| crystal | symmetry | system | theory | conduction band minimum below the vacuum level [eV] | observed |
|---|---|---|---|---|---|
| Fe2Nb2O7 | C2/m | (110) surface, 10.0 Å film | MVS | 3.94 | - |
| Ca2HfPbO6 | P21/c, no. 14 | (010) surface plane, 8.7 Å thin film | PBEsol | 4.67 | - |
| PbCdOCl2 | P21/c, no. 14 | (010) surface plane, 6.0 Å thin film | r2SCAN+rVV10 | 3.24 | - |
| CdHg2S3 | I-4m2, no. 119 | (100) surface plane, 4.1 Å thin film | HSE06 | 3.91 | - |
| Pb5SSe2Te2 | Immm, no. 71 | (001) surface plane, 11.0 Å thin film | HSE06 | 3.90 | - |
| Sb2OSSe | C2/m, no. 12 | 2D slab, 2-layer stack | r2SCAN+D3(BJ) | 3.58 | - |
| Al5PAsSb3 | Imm2, no. 44 | (100) surface plane, 8.4 Å thin film | vdW-DF2 | 3.97 | - |
| Rb2Te5 | C2/m, no. 12 | (110) surface plane, 13.5 Å thin film | r2SCAN | 2.76 | - |
| In5P3Sb2 | C2, no. 5 | (100) surface plane, 19.4 Å thin film | HSE06 | 3.29 | - |
| RbHgF2Br | P21/m, no. 11 | (110) surface plane, 7.8 Å thin film | HSE06 | 3.63 | - |
| Rb2NaRhBr6 | P-3m1, no. 164 | (11-20) surface plane, 11.0 Å thin film | vdW-DF-cx | 4.08 | - |
| MoTe2 | P63mc | sheet, 2 layers | r2SCAN+rVV10 | 3.94 | MoTe2 (P63/mmc): electron affinity 4.14 eV (film, 5.6 nm, UPS valence edge combined with the Tauc gap) |
| NaGaAs | C2/m, no. 12 | (001) surface plane, 14.2 Å thin film | rVV10 | 2.91 | - |
| SrAg2GeS4 | Pmn21, no. 31 | (110) surface plane, 10.6 Å thin film | HSEsol | 3.13 | - |
| YScCS | R3m, no. 160 | (11-20) surface plane, 5.3 Å thin film | r2SCAN+D3(BJ)-ATM | 2.89 | - |
| BaSbAsO6 | P312, no. 149 | (11-20) surface plane, 10.3 Å thin film | BEEF-vdW | 4.64 | - |